trigonal CaMn<sub>2</sub>Sb<sub>2</sub> (calcium manganese antimonide) [P-3m1], biaxial ε<sub>∥</sub> = +1%, (0001) plane / LDA (VWN) (remark: not the ground state) / density of states within about 0.2 eV of the Fermi level 1.162 states/eV per atom / spin polarisation near the Fermi level -40.82 % / largest spin moment on one atom 2.801 μB; vs measured: unstrained CaMn2Sb2 (P-3m1): ordered moment = 3.46 μB (for Mn, neutron diffraction)
tetragonal Hf-Mn-Pt compound Hf<sub>2</sub>MnPt<sub>9</sub> [P4/mmm], alternating spin-up and spin-down (001) planes / r2SCAN meta-GGA / density of states within about 0.4 eV of the Fermi level 0.474 states/eV per atom / largest spin moment on one atom 4.155 μB
Rh4AgCu [Amm2] / PET-OMat-S (machine-learned potential) / bulk modulus 188 GPa
cubic W-Ni-Al compound WNi<sub>4</sub>Al [F-43m], in the WMn<sub>4</sub>Al lattice / r2SCAN meta-GGA (remark: doubtful) / Poisson's ratio (Hill average) 0.349 / longitudinal speed of sound in a polycrystal 5.286 km/s / transverse speed of sound in a polycrystal 2.548 km/s / elastic Debye temperature 368.8 K
tetragonal IrAlO<sub>4</sub> (iridium aluminum oxide) [I4<sub>1</sub>md] / vdW-DF-cx / density of states within about 0.4 eV of the Fermi level 0.323 states/eV per atom
cubic Sr<sub>6</sub>TaS<sub>8</sub> (strontium tantalum sulfide) [Fm-3m] / SevenNet-0 (machine-learned potential) / lowest optical phonon at the zone centre (negative if imaginary) 53.67 cm⁻¹
triclinic C<sub>14</sub>H<sub>14</sub>N<sub>4</sub>O<sub>6</sub> [P-1], at 4.5 gigapascals / PET-OMat-S+D3(BJ) (machine-learned potential) / volume 8 Å³/atom; vs measured: C14H14N4O6 (P-1) at ambient pressure: volume = 9.08 Å³/atom (100 K, diffraction)
C18H4I4N4S4 [P-1], at 6 GPa / r²SCAN+rVV10 / lattice constant a 6.180 Å / lattice constant b 7.179 Å / lattice constant c 10.30 Å / density 3.530 g/cm³ / mean distance to the nearest neighbour 1.408 Å / shortest distance from N to its first shell of neighbours 1.300 Å